Computed values

[r²SCAN+D3(BJ)-ATM] LaLuSe3 (lanthanum lutetium selenide) (Pnma) (remark: without LO-TO splitting): top zone-centre optical mode = 211 cm-1
[GGA-PBEsol] Y-Pt-Zn compound YPt2Zn (P4/mmm): frequency of the lowest Γ-point optical mode (negative values denote imaginary frequencies) = 53.21 cm-1, phonon resistivity ρph perpendicular to c at T = 300 K = 26.76 micro-ohm cm, phonon-limited resistivity along the c axis at 300 K = 14.51 micro-ohm cm, electron-phonon coupling parameter = 0.602, mean free path le of conduction electrons at 300 K = 6.380 nm
[r²SCAN] TaIrCoAl (R3m), -1% biaxial strain in the (110) plane: magnetic moment = 0.00 μ_B/atom
[SevenNet-l3i5 (machine-learned potential)] Y3TiO (yttrium titanium oxide) (Pm-3m): G_VRH = 30.26 GPa, E_Hill = 82.52 GPa, stiffness matrix element C11 = 144.2 GPa, stiffness matrix element C12 = 79.12 GPa, stiffness matrix element C44 = 28.83 GPa, Hill-averaged Poisson ratio = 0.364
[PBEsol+DMFT] CaFe2O3 (calcium iron oxide) (Immm): largest long-lived d-shell local moment in the paramagnetic state = 3.855 μ_B, maximum instantaneous local moment of a d shell = 3.874 μ_B
[LDA+SOC] Al1 As1 P4 Sb4 (I-4m2) (remark: doubtful: it includes the strain energy of another functional's geometry): formation energy = 0.24 eV/atom
[WC] La1 S1 Te1 Tl1 (R3m): formation energy = -1.34 eV/atom
[GGA-PBEsol] La6Al2O (lanthanum aluminum oxide) (Fm-3m), -0.75% axial strain in the [110] direction (remark: without LO-TO splitting): top zone-centre optical mode = 283 cm-1
[HSE] Ge1 Hf2 N1 (P63/mmc): electronic DOS in a window of about ±0.2 eV centered on the Fermi energy = 0.295 states/eV per atom, G_VRH = 94.83 GPa, E_Hill = 242.4 GPa, stiffness matrix element C11 = 268.3 GPa, stiffness matrix element C12 = 120.1 GPa, stiffness matrix element C13 = 140.4 GPa
[PET-OMat-S (machine-learned potential)] Al2 As1 B1 P2 (I-4m2) (remark: without LO-TO splitting): top zone-centre optical mode = 627 cm-1
[DFT-LDA] ordered In0.4Ga0.2Al0.4Sb (R3m): average volume per atom = 30.4 A^3/atom
[GGA-PBEsol] Li2AlBS4 (I-4): electron band mass = 0.44 m₀
[GGA-PBEsol] ScNbO4 (scandium niobium oxide) (Pnc2): electron band mass = 2.25 m₀
[r²SCAN+rVV10] CuCrSe2 (R3m): average volume per atom = 18.8 A^3/atom; vs lab value: volume 18.89 Å³/atom (diffraction)
[r²SCAN+SOC] LaAgSi (lanthanum silver silicide) (I41md): formation energy = -0.58 eV/atom
[SevenNet-l3i5 (machine-learned potential)] cubic Laves phase ZrCr2 (remark: without LO-TO splitting): top zone-centre optical mode = 316 cm-1
[LAK] In-La-Cu-Ga compound InLaCuGa2 (I-4m2): electronic DOS in a window of about ±0.2 eV centered on the Fermi energy = 0.245 states/eV per atom
[HSE06+BSE] Ga1 Li2 Mg2 O6 Tl1 (C2): 589 nm refractive index with excitonic contributions included = 2.079
[PET-OMat-S (machine-learned potential)] ordered V2Ir3Al0.5In0.5 (I4/mmm): bulk modulus B = 230 GPa
[GGA-PBEsol] TaVB4 (tantalum vanadium boride) (P6/mmm), m/n superlattice, m = 1, n = 1: mean free path le of conduction electrons at 300 K = 7.678 nm
[HSE] chalcopyrite CuGaS2 (I-42d), +0.75% isotropic strain within the (001) plane: frequency of the lowest Γ-point optical mode (negative values denote imaginary frequencies) = 79.53 cm-1
[r²SCAN+D3(BJ)-ATM] As1 Au2 O8 P1 (C2): average high-frequency dielectric constant = 4.000, directionally averaged long-wavelength refractive index = 2.000
[TPSSh] Br3 Sb1 (P-1), external pressure of 3 GPa: calculated smallest valence-to-conduction band gap at the same k-point = 2.578 eV
[GGA-PBEsol] K2ScInO4 (potassium scandium indium oxide) (P2/m): G_VRH = 56.96 GPa, E_Hill = 143.7 GPa, Hill-averaged Poisson ratio = 0.261, longitudinal acoustic velocity (polycrystalline average) = 6.259 km s⁻¹, polycrystalline transverse sound velocity = 3.558 km s⁻¹
[PBEsol+DMFT] CrSnO2 (chromium tin oxide) (P63/mmc): largest long-lived d-shell local moment in the paramagnetic state = 2.940 μ_B, maximum instantaneous local moment of a d shell = 3.076 μ_B
[GGA-PBEsol] ordered Zn2Ga0.5Al0.5 (Pmmm): electronic DOS in a window of about ±0.2 eV centered on the Fermi energy = 0.280 states/eV per atom, Drude ħω_p (rms average over x, y and z) = 10.33 eV, ρ0λ averaged over transport directions = 7.064 10⁻¹⁶ Ω m²
[GGA-PBEsol] Zr-Pd-Ga compound ZrPd5Ga (P4/mmm): formation energy = -0.74 eV/atom
[HSE06+D3] Br1 Cl2 Ga1 (C2/m), external pressure of 1.5 GPa (remark: without LO-TO splitting): top zone-centre optical mode = 438 cm-1
[GGA-PBEsol] SrAuGe3 (I4mm) (remark: without LO-TO splitting): top zone-centre optical mode = 220 cm-1
[GGA-PBEsol] Ga5N2AsSb2 (Cm): frequency of the lowest Γ-point optical mode (negative values denote imaginary frequencies) = 48.21 cm-1
[MACE-MPA-0 (machine-learned potential)] Nb-Ga compound Nb5Ga (P2/m), +1.5% strain along the [100] axis, no transverse cell relaxation: frequency of the lowest Γ-point optical mode (negative values denote imaginary frequencies) = 83.69 cm-1
[GGA-PBEsol] Cu-Pd-Sn compound CuPd2Sn (Fm-3m): frequency of the lowest Γ-point optical mode (negative values denote imaginary frequencies) = 126.5 cm-1